Na4UO5 (I4/m): calculated and measured properties

### Formation energy
| source | value | notes |
|---|---|---|
| r²SCAN+D4 | -2.549 eV/atom | calculated |
| PBEsol | -2.338 eV/atom | calculated |
| HSE06 | -2.43 eV/atom | calculated |
| PBE | -2.325 eV/atom | calculated |
| SevenNet-0+D3(BJ) (machine-learned potential) | -2.457 eV/atom | calculated |
| MACE-MPA-0 (machine-learned potential) | -2.47 eV/atom | calculated |
| SOGGA11 | -1.946 eV/atom | calculated |
| r²SCAN | -2.529 eV/atom | calculated |
| r²SCAN+rVV10 | -2.551 eV/atom | calculated |
| expt. | -2456.6 kJ/mol, or -2.5461 eV/atom | formation enthalpy, 298.15 K, weighted average, selected value, solution calorimetry |
| expt. | -2457 kJ/mol, or -2.5465 eV/atom | formation enthalpy, 298.15 K |
| expt. | -2457 kJ/mol, or -2.547 eV/atom | formation enthalpy, 298.15 K, assessed value quoted from a thermodynamic review |
| expt. | -2457 kJ/mol, or -2.5465 eV/atom | formation enthalpy, 298.15 K, solution calorimetry |

### Lattice constant c
| source | value | notes |
|---|---|---|
| HSE06 | 4.617 Å | calculated |
| r²SCAN | 4.633 Å | calculated |
| PBEsol | 4.6 Å | calculated |
| expt. | 4.637 Å | 300 K, powder X-ray diffraction |
| expt. | 4.641 Å | - |

### Lattice constant a
| source | value | notes |
|---|---|---|
| HSE06 | 7.57 Å | calculated |
| PBEsol | 7.553 Å | calculated |
| r²SCAN | 7.488 Å | calculated |
| expt. | 7.557 Å | - |
| expt. | 7.549 Å | 300 K, powder X-ray diffraction |